Within optB88-vdW, PbSnSTe [P4/mmm] is found to have an elastic constant C44 of 15.72 GPa, a Poisson's ratio νH in the Hill approximation of 0.247, a polycrystalline longitudinal elastic wave velocity vl of 3.482 km/s, an isotropic aggregate VS of 2.018 km/s and a Debye temperature from elastic constants of 211.1 K.
Experimentally, Gd2O3 (C2/m) has a Debye temperature of 362 K (polycrystal, from elastic constants, sonic resonance). Experimentally, Gd2O3 (cubic, Ia-3) has a Poisson's ratio of 0.276 (293 K). A-Gd₂O₃ was studied in DFT-PBE, where its elastic constant C44 equals 68.56 GPa, its maximum site-projected spin moment equals 6.772 Bohr magnetons, its Poisson's ratio νH in the Hill approximation equals 0.363, its polycrystalline longitudinal elastic wave velocity vl equals 4.734 km/s, its isotropic aggregate VS equals 2.195 km/s and its Debye temperature from elastic constants equals 302.1 K.
Within EAM (force field), Fe2Pd3 [I4/mmm] (remark: doubtful: it relaxed to a cell whose proportions differ from the given one's by over 8%) is found to have an elastic constant C44 of 89.19 GPa and a Poisson's ratio νH in the Hill approximation of 0.408.
rhombohedral Hf₂ZrTi₂N₅ (hafnium zirconium titanium nitride) [R3̄m] was studied in MACE-MPA-0 (machine-learned potential), where its elastic constant C44 equals 146.4 GPa, its Poisson's ratio νH in the Hill approximation equals 0.280, its polycrystalline longitudinal elastic wave velocity vl equals 6.867 km/s, its isotropic aggregate VS equals 3.795 km/s and its Debye temperature from elastic constants equals 566.5 K.
rhombohedral Zn₂PI [R3m] was studied in PET-MAD-S 1.6+D3(BJ) (machine-learned potential), where its elastic constant C44 equals 9.54 GPa.
In2GaAlO6 [P-6m2] was studied in SevenNet-0+D3(BJ) (machine-learned potential), where its elastic constant C44 equals 87.93 GPa, its Poisson's ratio νH in the Hill approximation equals 0.327, its polycrystalline longitudinal elastic wave velocity vl equals 6.709 km/s, its isotropic aggregate VS equals 3.399 km/s and its Debye temperature from elastic constants equals 503.7 K.
Ga3As2Sb [I-4m2] was studied in DFT-PBEsol, where its elastic constant C44 equals 45.79 GPa, its Poisson's ratio νH in the Hill approximation equals 0.257, its empirically estimated Vickers hardness equals 5.510 GPa, its polycrystalline longitudinal elastic wave velocity vl equals 4.563 km/s, its isotropic aggregate VS equals 2.608 km/s and its Debye temperature from elastic constants equals 295.9 K.
Within PET-MAD-S 1.6 (machine-learned potential), tetragonal InSc₂N₃ (indium scandium nitride) [I4/mmm] (on the lattice of YSc2N3) is found to have an elastic constant C44 of 135.2 GPa, a Poisson's ratio νH in the Hill approximation of 0.219, a polycrystalline longitudinal elastic wave velocity vl of 7.352 km/s, an isotropic aggregate VS of 4.412 km/s and a Debye temperature from elastic constants of 625.5 K.
Within PET-OMat-S (machine-learned potential), rhombohedral Hf₅Al₂C₃ (hafnium aluminum carbide) [R3̄m] is found to have an elastic constant C44 of 100.5 GPa.
Within MACE-MPA-0 (machine-learned potential), rhombohedral Mn₂Fe₄CdGe (manganese iron cadmium germanide) [R3̄m] is found to have an elastic constant C44 of 37.76 GPa, a Poisson's ratio νH in the Hill approximation of 0.368, a polycrystalline longitudinal elastic wave velocity vl of 4.733 km/s, an isotropic aggregate VS of 2.162 km/s and a Debye temperature from elastic constants of 309.8 K.
In experiments on Pt (Fm-3m), the C44 is 76.5 GPa (fcc), the Poisson's ratio is 0.377 (293 K), the longitudinal speed of sound is 4080 m/s (fcc, 293 K), the transverse speed of sound is 1.76 km/s and the Debye temperature is 225 K (average value). Within DFT-PBE, Pt [Fm-3m] is found to have an elastic constant C44 of 73.73 GPa, a Poisson's ratio νH in the Hill approximation of 0.394, a polycrystalline longitudinal elastic wave velocity vl of 4.005 km/s, an isotropic aggregate VS of 1.679 km/s and a Debye temperature from elastic constants of 226.4 K.
Within PET-OMAD-S (machine-learned potential), rhombohedral Ag-Cu-In compound AgCuIn [R3m] is found to have an elastic constant C44 of 41.09 GPa, a Poisson's ratio νH in the Hill approximation of 0.358, a polycrystalline longitudinal elastic wave velocity vl of 3.704 km/s, an isotropic aggregate VS of 1.742 km/s and a Debye temperature from elastic constants of 227.2 K.
rhombohedral ordered HgSe₀.₂Te₀.₈ [R3m] was studied in MACE-MPA-0 (machine-learned potential), where its elastic constant C44 equals 12.22 GPa.
tetragonal Rb₂Sn₂O₅ (rubidium tin oxide) [P4/mmm] was studied in SevenNet-0 (machine-learned potential), where its elastic constant C44 equals 32.45 GPa, its Poisson's ratio νH in the Hill approximation equals 0.286, its polycrystalline longitudinal elastic wave velocity vl equals 4.887 km/s, its isotropic aggregate VS equals 2.677 km/s and its Debye temperature from elastic constants equals 345.9 K.
trigonal TiSnS₃Se [P3m1] was studied in DFT (LDA), where its elastic constant C44 equals 13.10 GPa.
Within SevenNet-0 (machine-learned potential), Sc6InN7 [R-3m] is found to have an elastic constant C44 of 83.54 GPa, a Poisson's ratio νH in the Hill approximation of 0.276, a polycrystalline longitudinal elastic wave velocity vl of 7.776 km/s, an isotropic aggregate VS of 4.325 km/s and a Debye temperature from elastic constants of 632.3 K.
Within PET-OMat-S (machine-learned potential), Pd2PtNiGe2 [P-6m2] is found to have an elastic constant C44 of 34.68 GPa.
tetragonal ordered Ta₀.₅Nb₀.₅S₄ [P422] was studied in PET-OMat-S (machine-learned potential), where its elastic constant C44 equals 41.70 GPa.
tetragonal Sn₂Ge₂Se₃Te [P4/mmm] was studied in PET-OMAD-S (machine-learned potential), where its elastic constant C44 equals 10.73 GPa, its Poisson's ratio νH in the Hill approximation equals 0.286, its polycrystalline longitudinal elastic wave velocity vl equals 3.577 km/s, its isotropic aggregate VS equals 1.958 km/s and its Debye temperature from elastic constants equals 221.8 K.
In the lab, Rh (Fm-3m) shows a C44 of 184.1 GPa (single crystal, 300 K), a Poisson's ratio of 0.27, a longitudinal speed of sound of 6190 m/s (fcc, 293 K), a transverse speed of sound of 3470 m/s and a Debye temperature of 528.6 K (polycrystal, calorimetric, adiabatic calorimetry at 1.4-4.2 K). cubic Rh [Fm3̄m] was studied in DFT-r2SCAN, where its elastic constant C44 equals 197.5 GPa, its Poisson's ratio νH in the Hill approximation equals 0.257, its polycrystalline longitudinal elastic wave velocity vl equals 6.343 km/s, its isotropic aggregate VS equals 3.628 km/s and its Debye temperature from elastic constants equals 501.3 K.
tetragonal Pb₂TiSnO₆ (lead titanium tin oxide) [P4/mmm] was studied in SevenNet-l3i5 (machine-learned potential), where its elastic constant C44 equals 72.42 GPa, its Poisson's ratio νH in the Hill approximation equals 0.280, its polycrystalline longitudinal elastic wave velocity vl equals 5.526 km/s, its isotropic aggregate VS equals 3.053 km/s and its Debye temperature from elastic constants equals 427.6 K.
hexagonal Ca₃Ag₃PBi₂ [P6̄] was studied in DFT-PBEsol (remark: doubtful), where its elastic constant C44 equals 36.45 GPa, its Poisson's ratio νH in the Hill approximation equals 0.282, its polycrystalline longitudinal elastic wave velocity vl equals 3.772 km/s, its isotropic aggregate VS equals 2.077 km/s and its Debye temperature from elastic constants equals 241.6 K.
In experiments on unstrained InAs (F-43m), the Poisson's ratio is 0.3, the longitudinal speed of sound is 4.28 km/s and the transverse speed of sound is 2.35 km/s. In experiments on unstrained InAs (sphalerite, F-43m), the Debye temperature is 249 K (0 K). wurtzite InAs [P6₃mc] (on the lattice of InP) was studied in DFT-PBE, where its elastic constant C44 equals 18.90 GPa, its Poisson's ratio νH in the Hill approximation equals 0.367, its polycrystalline longitudinal elastic wave velocity vl equals 4.331 km/s, its isotropic aggregate VS equals 1.985 km/s and its Debye temperature from elastic constants equals 223.5 K.
Within MACE-MPA-0 (machine-learned potential), tetragonal Pt-Al compound PtAl₂ [P4/mmm] is found to have an elastic constant C44 of 40.14 GPa.